DFT results

Cs$_{2}$Na$_{3}$LiBiAs (Pm, no. 6) | r2SCAN+D3(BJ) | E$_{form}$: -0.54 eV per atom
TiRuCuSn (I-4m2), on the lattice of TiRuIrSn | HSE06 | calculated VBM–CBM gap: 0.00 eV
Y2ZrN3 (C2/m) | PET-OMat-S (machine-learned potential) | V/N: 13.7 Å3/atom
W$_{8}$Hg (I4/mmm, no. 139), +3.6% uniaxial strain along [001], other dimensions held | HISS | calculated VBM–CBM gap: 0.00 eV
HfZn$_{3}$ (P6$_{3}$/mmc, no. 194) | BLYP | D(E) averaged from about 0.2 eV below to about 0.2 eV above E$_{F}$: 0.407 states/eV per atom
Sc6Al2CN (Fm-3m) | PBEsol | V/N: 17.2 Å3/atom
manganese thiogallate (P$\bar{3}$m1, no. 164) | HSE06 (remark: not the ground state; doubtful) | calculated VBM–CBM gap: 0.96 eV [experiment: MnGa2S4 (I-4): band gap = 3.47 eV (single crystal, in the basal plane, spectroscopic ellipsometry)]
Mg4ZnCdS6 (C2/m) | PBEsol | lowest zone-center optical phonon frequency (negative if imaginary): 70.79 cm⁻¹ | one-third of the trace of the high-frequency dielectric tensor: 6.608 | directionally averaged long-wavelength refractive index: 2.571
GdRbO$_{2}$ (R$\bar{3}$m, no. 166) | PBEsol | E$_{form}$: -2.47 eV per atom
α-tin monosulfide (Pnma, no. 62), +1.5% biaxial strain in the (001) plane | GW (G0W0@r2SCAN) | calculated VBM–CBM gap: 1.57 eV [experiment: unstrained SnS (orthorhombic (GeS-type, Pnma)): band gap = 1.16 eV (single crystal, 20 K, x-polarised optical absorption)]
rhombohedral SrCdO2 (R-3m) | PET-OMat-S (machine-learned potential) | C44: 34.27 GPa | Poisson's ratio (Hill): 0.349 | longitudinal wave velocity of the polycrystalline aggregate: 4.903 km s⁻¹ | shear sound speed (polycrystalline): 2.358 km s⁻¹ | θ$_{D}$^el: 317.1 K
Heusler ScPd$_{2}$Sn (Fm$\bar{3}$m, no. 225) | r2SCAN+SOC | D(E) averaged from about 0.2 eV below to about 0.2 eV above E$_{F}$: 0.447 states/eV per atom | mean Fermi speed: 5.256 10⁵ m/s
Ca$_{2}$Rh$_{3}$Mg (R$\bar{3}$m, no. 166) | PBEsol | lowest zone-center optical phonon frequency (negative if imaginary): 61.36 cm⁻¹
wurtzite CdS (P63mc) | PBEsol | V/N: 24.7 Å3/atom [experiment: volume = 25.12 Å³/atom (diffraction)]
RbAgCaH$_{4}$ (I4mm, no. 107), on the lattice of RbKCaH4 | GW (G0W0@HSE06) | calculated smallest direct gap: 4.235 eV
Al$_{4}$P$_{2}$AsSb (I$\bar{4}$2m, no. 121) | r²SCAN | lowest zone-center optical phonon frequency (negative if imaginary): 114.2 cm⁻¹ | mean κ$_{lat}$ (T = 300 K): 39.40 W/mK | phonon thermal conductivity perpendicular to the c-axis at 300 K: 42.71 W/mK | c-axis lattice thermal conductivity at 300 K: 32.78 W/mK | mean phonon thermal conductivity κ$_{ph}$ at 300 K, excluding phonon-isotope scattering: 40.21 W/mK
Rb$_{2}$SiGeH$_{6}$ (Pm, no. 6) | r²SCAN | V/N: 18.6 Å3/atom
HfFeGa$_{5}$ (P4/mmm, no. 123), -3.6% uniaxial strain along [100], other dimensions held | HSE06 | D(E) averaged from about 0.2 eV below to about 0.2 eV above E$_{F}$: 0.241 states/eV per atom | elastic strain energy: 16.31 meV per atom | axial stress under uniaxial loading (tensile positive): -9.603 GPa
PtZnIn (F$\bar{4}$3m, no. 216) | LDA (remark: without LO-TO splitting) | top zone-centre optical mode: 168 cm⁻¹
Au$_{2}$CdSnSe$_{4}$ (I$\bar{4}$2m, no. 121) | r²SCAN (remark: without LO-TO splitting) | top zone-centre optical mode: 212 cm⁻¹
BaSnS2 (Pm) | HSE06 | calculated VBM–CBM gap: 1.29 eV [experiment: BaSnS2 (monoclinic, P21/c): band gap = 2.4 eV]
SnHg$_{2}$MgTe$_{4}$ (I$\bar{4}$, no. 82) | DD-RSH-CAM+SOC | calculated VBM–CBM gap: 0.96 eV
NiAs-type IrSn (P63/mmc), +1.5% biaxial strain in the (11-20) plane, other dimensions held | HSE06 (remark: without LO-TO splitting) | top zone-centre optical mode: 167 cm⁻¹
chalcopyrite CuInSe2 (I-42d), at 1 GPa | r²SCAN | V/N: 24.2 Å3/atom [experiment: CuInSe2 (I-42d) at ambient pressure: volume = 24.24 Å³/atom (diffraction)]